Computed values

According to HSE06 hybrid DFT, cadmium zinc sulfide (CdZn₂S₃) [Cc] has a theoretical energy gap of 2.83 eV. According to HSE06 hybrid DFT, MgCdGe2As4 [I-4] has a theoretical energy gap of 1.06 eV. At the WC level, the Mg-Rh compound MgRh₅ [P6̄2m] shows a theoretical energy gap of 0.00 eV. At the LAK level, the Mg-Zr-Ru compound MgZrRu₄ [F4̄3m] shows a theoretical energy gap of 0.00 eV. At the HSE06 hybrid DFT level, MnPd5P [P4/mmm] (on the lattice of MnNi5P) shows a theoretical energy gap of 0.00 eV. At the r2SCAN meta-GGA level, Pb₂Si₂CGe₃ [Cm] shows a theoretical energy gap of 0.00 eV. At the HSE06 hybrid DFT level, Cu₂SnS₃ (dicopper tin trisulfide) [Imm2] shows a theoretical energy gap of 0.60 eV. At the HISS level, KHI₂ [I4/mcm] shows a theoretical energy gap of 5.08 eV. At the HSE06 hybrid DFT level, LaAlSeS [Pm] (+1.6% biaxial strain in the (001) plane) shows a theoretical energy gap of 0.84 eV. According to GGA-PBEsol, Au (gold) [Fm3̄m] (+1.5% biaxial strain in the (111) plane) has a theoretical energy gap of 0.00 eV. In experiments on unstrained Au (Fm-3m), the band gap is 0 eV (a metal, no gap). At the HSE06 hybrid DFT level, hexagonal boron nitride (+1.2% shear strain between [11-20] and [0001]) (remark: doubtful: the step to a band edge, which was taken from another method's bands, may not hold here) shows a theoretical energy gap of 5.55 eV. In the lab, unstrained BN (hexagonal, P63/mmc) shows a band gap of 6.4 eV (approximate). According to optPBE-vdW, the Hf-Sn compound HfSn₂ [Cmcm] (-0.75% biaxial strain in the (001) plane) has a theoretical energy gap of 0.00 eV. According to GGA-PBEsol, MgCd₂SeSTe [Cm] (+3% biaxial strain in the (001) plane, other dimensions held) has a theoretical energy gap of 0.87 eV. At the mBJ level, Al5AsSb4 [I-4] (at 0.5 GPa) shows a theoretical energy gap of 1.83 eV. At the HSE06 hybrid DFT level, CaCoS₂O₈ [C2/m] shows a theoretical energy gap of 4.95 eV. According to HSE06 hybrid DFT, NbTaCo [Imma] (on the lattice of NbTaV) has a theoretical energy gap of 0.00 eV. According to M08-HX, BaO [P63/mmc] (at 6 GPa) has a theoretical energy gap of 4.93 eV. When BaO (rocksalt, Fm-3m) at ambient pressure is measured, the band gap is 4.0 eV. At the revM06 level, n = 2 Ruddlesden–Popper Sr₃Ti₂O₇ (-1.6% biaxial strain in the (001) plane) shows a theoretical energy gap of 5.60 eV. Measurements on unstrained Sr3Ti2O7 (layered perovskite, I4/mmm) find a band gap of 3.2 eV. According to DD-r2SCANH, MgZn₄S₃Se₂ [R3m] has a theoretical energy gap of 3.18 eV. According to HSE06 hybrid DFT, Pt2Ge [I4/mmm] (on the lattice of Pt2Si) has a theoretical energy gap of 0.00 eV. According to HSE06 hybrid DFT, rubidium mercury selenide (Rb₂HgSe) [Fm3̄m] has a theoretical energy gap of 2.66 eV. At the HSE06 hybrid DFT level, Ba₂HFBr₂ [P4̄m2] shows a theoretical energy gap of 4.93 eV. At the HSEsol level, NbTeS [P2/m] shows a theoretical energy gap of 0.00 eV. According to HSE06 hybrid DFT, calcium indium bismuth antimonide (Ca₃In₆Bi₂Sb) [C2/m] has a theoretical energy gap of 0.00 eV.